Computed values

DFT (PBEsol) run on W₃CsO₉ [P6/mmm, hexagonal], uniaxial strain ε = -1% along [0001] finished: lattice parameter a = 7.429 Å, unit-cell edge length c = 3.788 Å, calculated density = 7.597 g/cc, mean NN distance = 2.016 Å, shortest Cs nearest-neighbour distance = 3.320 Å, longest Cs bond length in the first coordination shell = 4.170 Å
DFT (PBE) run on GeSi₆C₇ [R3m, rhombohedral] finished: lattice parameter a = 3.118 Å, unit-cell edge length c = 53.56 Å, calculated density = 3.592 g/cc, mean NN distance = 1.901 Å, shortest C nearest-neighbour distance = 1.883 Å, longest C bond length in the first coordination shell = 2.003 Å
PBE+D3(BJ) run on Mo3SSe4Te [Cm] finished: lattice parameter a = 12.96 Å, length of lattice vector b = 3.298 Å, unit-cell edge length c = 9.971 Å, calculated density = 7.005 g/cc, mean NN distance = 2.504 Å, angle between the a and c axes of the conventional cell = 121.9 °
DFT (PBE) run on chalcopyrite AlCuS₂ [I-42d, tetragonal], uniaxial strain ε = -1% along [001] finished: lattice parameter a = 5.369 Å, unit-cell edge length c = 10.46 Å, calculated density = 3.405 g/cc, mean NN distance = 2.294 Å, shortest Al nearest-neighbour distance = 2.282 Å, longest Al bond length in the first coordination shell = 2.282 Å [experimental value: unstrained AlCuS2 (chalcopyrite, I-42d): a = 5.323, c = 10.44 Å (298 K), density = 3.47 g/cm³]
DFT (PBE) run on Ag2CdTl [Pmm2], -3% uniaxial strain along [100] finished: lattice parameter a = 3.182 Å, length of lattice vector b = 4.870 Å, unit-cell edge length c = 5.453 Å, calculated density = 10.46 g/cc, mean NN distance = 3.005 Å, shortest Cd nearest-neighbour distance = 2.981 Å
DFT (PBE) run on ordered Ge₁.₅Si₁.₅N₄ [C2, monoclinic], (010)-plane biaxial strain: -1% finished: lattice parameter a = 9.339 Å, length of lattice vector b = 6.757 Å, unit-cell edge length c = 6.554 Å, calculated density = 4.659 g/cc, mean NN distance = 1.767 Å, shortest Si nearest-neighbour distance = 1.733 Å
DFT (PBE) run on ordered Mg₀.₅Cd₀.₅Si₀.₅Ge₀.₅O₃ [R3, rhombohedral] finished: lattice parameter a = 5.000 Å, unit-cell edge length c = 14.39 Å, calculated density = 5.332 g/cc, mean NN distance = 1.895 Å, shortest Ge nearest-neighbour distance = 1.919 Å, longest Ge bond length in the first coordination shell = 1.950 Å
DFT (PBEsol) run on tetragonal γ-AlLiO₂ finished: lattice parameter a = 5.173 Å, unit-cell edge length c = 6.265 Å, calculated density = 2.611 g/cc, mean NN distance = 1.807 Å, shortest Li nearest-neighbour distance = 1.942 Å, longest Li bond length in the first coordination shell = 2.044 Å [experimental value: a = 5.169, c = 6.268 Å, density = 2.55 g/cm³ (γ)]
DFT (PBEsol) run on Ti2Si3C5 [P3m1], at 10 GPa finished: lattice parameter a = 3.120 Å, unit-cell edge length c = 12.81 Å, calculated density = 3.691 g/cc, mean NN distance = 1.891 Å, shortest Si nearest-neighbour distance = 1.835 Å, longest Si bond length in the first coordination shell = 1.897 Å
DFT-LDA run on C54 TiSi2 [Fddd], -2.4% uniaxial strain along [100] finished: lattice parameter a = 4.621 Å, length of lattice vector b = 8.157 Å, unit-cell edge length c = 8.485 Å, calculated density = 4.321 g/cc, mean NN distance = 2.503 Å, shortest Si nearest-neighbour distance = 2.497 Å [experimental value: TiSi2 (Fddd): a = 4.8, b = 8.27, c = 8.55 Å (quoted from Rosenkranz and Frommeyer, on the paper's own axes); unstrained TiSi2 (Fddd): density = 4 g/cm³ (300 K)]
r2SCAN meta-GGA run on La-123 (Cu₃LaBa₂O₇), at p = 7.5 GPa finished: lattice parameter a = 3.824 Å, length of lattice vector b = 3.871 Å, unit-cell edge length c = 11.47 Å, calculated density = 7.002 g/cc, mean NN distance = 2.075 Å, shortest O nearest-neighbour distance = 1.835 Å [experimental value: Cu3LaBa2O7 (Pmmm): a = 3.897, b = 3.934, c = 11.791 Å (X-ray powder diffraction, on the paper's own axes)]
DFT (PBEsol) run on B19 AuCd [Pmma] finished: lattice parameter a = 4.761 Å, length of lattice vector b = 3.064 Å, calculated density = 14.08 g/cc, mean NN distance = 2.902 Å, min. NN distance for Au = 2.902 Å [experimental value: a = 4.766, b = 3.151, c = 4.859 Å (on the paper's own axes); AuCd (trigonal, P31m): density = 14.02 g/cm³ (298 K, X-ray density, X-ray diffraction)]